Computed values

In experiments on unstrained As2Te3 (C2/m), the volume is 28.45 Å³/atom (diffraction).
Q: What does rVV10 give for beta-As2Te3 (R-3m) (-1.6% biaxial strain in the (0001) plane)?
A: The volume is 29.1 Å³ per atom.

As measured, KSO4 (P-1) has a volume of 14.60 Å³/atom (diffraction).
Q: What does MACE-MPA-0 (machine-learned potential) give for KSO4 (P-1, #2) (remark: doubtful: it relaxed to a cell whose proportions differ from the given one's by over 8%)?
A: The volume is 16.7 Å³ per atom.

Task: estimate the HSE06 result for MgInCl3 (Pm-3m, #221).
Answer: volume 24.8 Å³ per atom

Task: estimate the r2SCAN+D3(BJ) result for TiTeSe2S2 (P-1, #2).
Answer: volume 23.5 Å³ per atom

Q: What does HSE06 give for Sc4AsSb2Bi (P2/m, #10)?
A: The volume is 24.4 Å³ per atom.

Q: What does HSE06 give for Hf2ZnN (P6_3/mmc, #194) (under an applied pressure of 4.5 GPa)?
A: The volume is 15.3 Å³ per atom.

Q: What does LDA+U give for SrMgTi2O6 (Fm-3m, #225)?
A: The volume is 11.2 Å³ per atom.

Q: What does r2SCAN give for SrZn2Ge2 (C2/m, #12)?
A: The volume is 20.2 Å³ per atom.

Q: What does PBEsol give for MgAl2Se4 (P-42m, #111)?
A: The volume is 24.8 Å³ per atom.

Task: estimate the PBEsol result for Ag2In (Cmcm, #63).
Answer: volume 18.3 Å³ per atom

Q: What does LDA give for Al2In2P3As (P3m1)?
A: The volume is 23.0 Å³ per atom.

Q: What does LDA give for AgZnBiO4 (I-4, #82) (remark: doubtful: it relaxed to a cell whose proportions differ from the given one's by over 8%)?
A: The volume is 15.2 Å³ per atom.

Q: What does r2SCAN give for Ti3MoSi2 (Fmm2) (-1% uniaxial strain along [010])?
A: The volume is 15.0 Å³ per atom.

Task: estimate the r2SCAN+D4 result for Li3Cu (Pmm2).
Answer: volume 14.8 Å³ per atom

Q: What does rMS-RPBEl give for CdTi2C (R3m, #160)?
A: The volume is 15.1 Å³ per atom.

Q: What does SevenNet-l3i5 (machine-learned potential) give for LaIn2BiTe4 (P2/m, #10) (biaxially strained by +3.6% in the (001) plane)?
A: The volume is 37.3 Å³ per atom.

Task: estimate the PBEsol result for Ba10CaLa (I4/mmm) (-2% biaxial strain in the (100) plane).
Answer: volume 51.9 Å³ per atom

When LiAg2In (Fm-3m) is measured, the volume is 17.72 Å³/atom (diffraction).
Task: estimate the HISS result for Heusler LiAg2In.
Answer: volume 18.0 Å³ per atom

Task: estimate the LDA result for CaRu2Al3 (P4/mmm).
Answer: volume 15.8 Å³ per atom

Task: estimate the EAM (force field) result for WMo2 (P-1, #2).
Answer: volume 15.8 Å³ per atom

Task: estimate the LAK result for In2Al2PAs3 (P-4m2, #115).
Answer: volume 25.8 Å³ per atom

Q: What does LAK give for ZrNbAl6 (Cmmm, #65)?
A: The volume is 16.8 Å³ per atom.

In the lab, InBi (P4/nmm) shows a volume of 29.88 Å³/atom (diffraction).
Task: estimate the HISS result for InBi (I4/m, #87).
Answer: volume 29.9 Å³ per atom

Task: estimate the MACE-MPA-0+D3(BJ) (machine-learned potential) result for Mg2AsPSe6 (R3, #146).
Answer: volume 24.2 Å³ per atom